Computed values

ZrN (P-6m2) was studied in PET-OMAD-S (machine-learned potential), where its cell volume per atom equals 12.0 Å³/atom. Experimentally, ZrN (Fm-3m) has a volume of 11.99 Å³/atom (diffraction).

Within DFT (PBE), Hf2SnSiO8 (I-4m2) (+1% biaxial strain in the (100) plane) is found to have a strain energy of 1.802 meV per atom and a mean in-plane stress (negative in compression) of 2.736 GPa.

Within DFT-LDA, Y2Ga2AlInN6 (P1) (under uniaxial strain of -0.75% in the [001] direction) is found to have a longest Y–X distance (X = first-shell neighbor) of 2.319 Å and a mean transverse strain ε_trans of 0.289 %.

monoclinic In2Ge2O7 (shear strain of +5.4% between the [100] and [010] directions) was studied in DFT (PBEsol), where its CBM effective mass equals 0.24 m_e.

In2ClBr (Amm2) was studied in r2SCAN meta-GGA, where its CBM effective mass equals 0.23 m_e.

Within DFT-LDA, Cs2ZrF4Br2 (P4/mmm) (under uniaxial strain of +2% in the [001] direction) (remark: doubtful) is found to have a N(EF) of 0.411 states/eV per atom.

Within WC, PdFe2 (P6_3/mmc) is found to have an electronic DOS in a window of about ±0.2 eV centered on the Fermi energy of 1.157 states/eV per atom, a spin polarization near the Fermi level of -74.37 % and a maximum local spin moment of 2.874 μB.

BaPbSn2O6 (Pmm2) was studied in MACE-MPA-0 (machine-learned potential), where its cell volume per atom equals 14.5 Å³/atom.